Calculated properties

| Formula | Symmetry | Case | Theory | Remark | Result | measured |
|---|---|---|---|---|---|---|
| Nb2Ru5Ti3 | P2/m | uniaxial [100] strain of -0.8% | PBEsol | - | D(E) averaged from about 0.2 eV below to about 0.2 eV above E_F 0.679 states/eV per atom; strain-induced change in total energy 0.897 meV per atom; σ (uniaxial, tension positive) -2.128 GPa | - |
| ordered Hf0.4Zr0.6O2 | I4/mmm | (001) biaxial strain, ε_∥ = -1.5%, ε_⊥ = 0 | MACE-MPA-0 (machine-learned potential) | - | strain-induced change in total energy 10.20 meV per atom; direction-averaged in-plane stress σ_ip (positive for tension) -10.06 GPa | - |
| CdCl2-type Cl2Ni | - | biaxially strained by +1% in the (0001) plane | LDA | - | V/N 18 Å³/atom | unstrained Cl2Ni (R-3m): volume = 20.31 Å³/atom (diffraction) |
| scheelite SrWO4 | I41/a | at 6 GPa | PET-OMAD-S (machine-learned potential) | - | V/N 13 Å³/atom | - |
| NiPdSn8 | C222 | - | SevenNet-l3i5 (machine-learned potential) | - | formation energy -0.2 eV atom⁻¹ | - |
| CoCuPdSn | F-43m | under 5 GPa pressure | PBE | - | net spin moment 0.4 μB/atom | - |
| ordered Sc0.625Al0.375N | Pm | - | TPSS | doubtful | electron effective mass m* 0.31 m_0 | - |
| GeSi2 | P-3m1 | (0001) biaxial strain, ε_∥ = +2%, ε_⊥ = 0 | GFN1-xTB (tight binding) | - | computed VBM–CBM gap 0.5 eV | - |
| Cu7Al | R-3m | -2.4% biaxial strain in the (11-20) plane | PET-MAD-S 1.6 (machine-learned potential) | - | V/N 12 Å³/atom | - |
| BGaP2 | P3m1 | - | PBEsol | - | formation energy -0.2 eV atom⁻¹ | - |
| ordered InP0.8As0.2 | R3m | - | PBEsol | doubtful: it includes the strain energy of another functional's geometry | formation energy -0.2 eV atom⁻¹ | - |
| C2K2Pt | P-3m1 | uniaxial [11-20] strain of +2% | GLLB-SC | - | computed E_g (direct) 2.439 eV | - |